Simulation summary

## MgGeP2 (I-42d), Te substituting for P, 1 in 16
PBEsol+D3 results
calculated widest gap in the density of states around EF: 1.050 eV
calculated HOMO-LUMO energy gap ΔEHL: 0.000 eV
expt.: undoped MgGeP2 (sphalerite, F-43m): band gap = 2.0 eV

## Ag2SiSeTe2 (Cm, no. 8), Ga_Si center, 1 in 6
DFT-HSE06 results
calculated widest gap in the density of states around EF: 1.021 eV
calculated HOMO-LUMO energy gap ΔEHL: 0.000 eV

## TiGeO4 (I4_1md, no. 109), neutral V_Ti center, 48-atom cell
DFT-HSE06 results
calculated widest gap in the density of states around EF: 1.364 eV
calculated HOMO-LUMO energy gap ΔEHL: 0.060 eV
largest single-site spin moment (m_max): 0.821 μ_B

## CdAg2O4 (C2/c, no. 15)
DFT-r2SCAN results
calculated widest gap in the density of states around EF: 1.067 eV
calculated HOMO-LUMO energy gap ΔEHL: 1.067 eV

## cubic Hf3N4 (I-43d, no. 220), Mn_Hf center, 1 in 12
PBE0 results
remark: doubtful: the moment doesn't fit the electron count, so bands are partly filled on this k-mesh
calculated widest gap in the density of states around EF: 0.790 eV
calculated HOMO-LUMO energy gap ΔEHL: 0.000 eV
net spin magnetic moment per cell: 3.75 μ_B
largest single-site spin moment (m_max): 3.622 μ_B
expt.: undoped Hf3N4 (I-43d): band gap = 2.05 eV (soft X-ray absorption and emission spectroscopy)

## GeAs2Te4 (R-3m, no. 166), Bi_As center, 25% Bi
r2SCAN+rVV10 results
calculated widest gap in the density of states around EF: 0.324 eV
calculated HOMO-LUMO energy gap ΔEHL: 0.324 eV

## CdCa2As2 (Cmc2_1, no. 36)
DFT-HSE06 results
calculated widest gap in the density of states around EF: 1.583 eV
calculated HOMO-LUMO energy gap ΔEHL: 1.583 eV
expt.: band gap = 1.0 eV (UV/vis absorption)

## InPS3Se (P1, no. 1), Tl_In center, 25% Tl
DFT-r2SCAN results
calculated widest gap in the density of states around EF: 1.601 eV
calculated HOMO-LUMO energy gap ΔEHL: 1.601 eV